Computed values

Cr5S8 [C2/m] / r2SCAN / density ρ 3.35 g/cm^3 / decomposition energy (negative if stable) 43 meV atom⁻¹ / E_coh 4.12 eV/atom / DOS(EF) 0.26 per eV per atom
beta-iron monoboride [Pnma, #62], (210)-oriented surface / r2SCAN / surface energy per unit area 2.16 J/m^2
H4 Mo1 N4 W1 [P-6m2, #187] / r2SCAN+rVV10 / atomic volume 8.0 Å³ per atom
K1 Sc1 Se4 Zn2 [P-3m1, #164] / HSE06 / calculated electronic band gap 2.36 eV
Ge1 Te4 Zr1 [Cmc21, #36] / HSE06 / calculated electronic band gap 0.60 eV; vs experiment: optical gap = 0.5 eV (roughly, an indirect gap, at room temperature, from a Tauc plot, on bulk flakes)
Sc5Hf6N12 [C2/m] / r2SCAN / formation energy per atom -2.02 eV/atom
Sr3Ir2O9 [R-3] / r2SCAN / calculated Eg (direct) 1.11 eV
adamite (Zn2(AsO4)(OH)) / r2SCAN / density ρ 4.45 g/cm^3 / decomposition energy (negative if stable) -21 meV atom⁻¹ / E_coh 3.97 eV/atom; vs experiment: density = 4.475 g/cm³ (adamite, single crystal, synthetic crystals)